Simulation summary

[GGA-PBEsol] Sc2GaAlO6 (space group Cm, monoclinic), -0.75% uniaxial strain along [100] (remark: doubtful): hole mass (harmonic mean over directions) = 1.660 m_e
[MS2] K5CuSe3 (space group P-62m, hexagonal) (remark: doubtful): hole mass (harmonic mean over directions) = 3.426 m_e
[rev-vdW-DF2] WMoS2Se2 (space group Pm), -3% biaxial strain in the (001) plane: hole mass (harmonic mean over directions) = 1.075 m_e, energy relative to the unstrained cell = 28.68 meV/atom, mean in-plane stress, positive in tension = -8.217 GPa
[LDA] Al2B4N3P3 (space group Amm2): hole mass (harmonic mean over directions) = 0.545 m_e
[r²SCAN] In5B2N7 (space group R3m): hole mass (harmonic mean over directions) = 0.195 m_e
[GFN1-xTB (tight binding)] ordered Si0.5Ge0.5 (space group Imm2, orthorhombic), +0.5% biaxial strain in the (010) plane (remark: doubtful: the gap is so narrow that the bands may be inverted): hole mass (harmonic mean over directions) = 0.183 m_e
[PW91] Mg2CdZnS4 (space group P3m1), on the lattice of Mg2CdZnSe4: hole mass (harmonic mean over directions) = 0.553 m_e
[GGA-PBEsol] YSc2In2N5 (space group P1): hole mass (harmonic mean over directions) = 0.809 m_e, shear modulus (Hill average) = 108.8 GPa, Young's modulus (Hill average) = 273.0 GPa, highest zone-centre vibration of the computed cell = 607.8 cm⁻¹, energy relative to the C2/m order = 6.359 meV/atom, Poisson's ratio (Hill average) = 0.255
[GGA-PBE] SnO (space group Pmn21): hole mass (harmonic mean over directions) = 0.859 m_e
[GGA-PBE] Ba2ZrSnO6 (space group P4/mmm, tetragonal) (remark: doubtful): hole mass (harmonic mean over directions) = 1.181 m_e
[GGA-PBEsol] InNbC2 (space group P6_3mc, hexagonal), -4.5% biaxial strain in the (0001) plane, other dimensions held: hole mass (harmonic mean over directions) = 0.830 m_e, energy relative to the unstrained cell = 80.74 meV/atom, mean in-plane stress, positive in tension = -20.65 GPa
[optB88-vdW] Ba3ZrTi2O9 (space group P4/mmm, tetragonal), +3% shear strain between [110] and [001]: hole mass (harmonic mean over directions) = 1.253 m_e
[r²SCAN] Hf3S4Se2, sheet, +1.5% biaxial strain in its plane: hole mass (harmonic mean over directions) = 0.247 m_e, energy relative to the unstrained cell = 5.060 meV/atom, mean in-plane stress, positive in tension = 1.418 N/m
[r²SCAN] HfZr2SiO8 (space group Pm): hole mass (harmonic mean over directions) = 2.085 m_e
[TPSS] LiHNb2O6 (space group R3, rhombohedral): hole mass (harmonic mean over directions) = 1.716 m_e
[GGA-PBEsol] M'-YTaO4 (space group P2/c), +2% uniaxial strain along [010], other dimensions held: hole mass (harmonic mean over directions) = 2.529 m_e
[GGA-PBEsol] CdMnSe2 (space group Cm, monoclinic), -0.8% biaxial strain in the (010) plane (remark: doubtful): hole mass (harmonic mean over directions) = 0.563 m_e
[GGA-PBEsol] ScGaO3 (space group C2/m, monoclinic), +1.12% shear strain between [001] and [010] (remark: doubtful): hole mass (harmonic mean over directions) = 1.335 m_e
[r²SCAN] Na2TaNbO6 (space group R3, rhombohedral), at 4 GPa (remark: doubtful): hole mass (harmonic mean over directions) = 5.167 m_e
[rSCAN] Cu3TaTe4 (space group P-43m, cubic): hole mass (harmonic mean over directions) = 0.430 m_e
[WC] GaAl2P3 (space group P3m1): hole mass (harmonic mean over directions) = 0.276 m_e
[r²SCAN] Ca2In2O5 (space group Ima2, orthorhombic), +1% biaxial strain in the (001) plane, other dimensions held (remark: doubtful): hole mass (harmonic mean over directions) = 0.911 m_e
[GGA-PBE] W3MoS7Se (space group P3m1, trigonal), -1% uniaxial strain along [1-100]: hole mass (harmonic mean over directions) = 0.862 m_e
[LDA] alpha-CsPbBr3: hole mass (harmonic mean over directions) = 0.117 m_e [experiment: CsPbBr3 (Pnma): hole mass 0.24 m_e (single crystal, angle-resolved photoelectron spectroscopy)]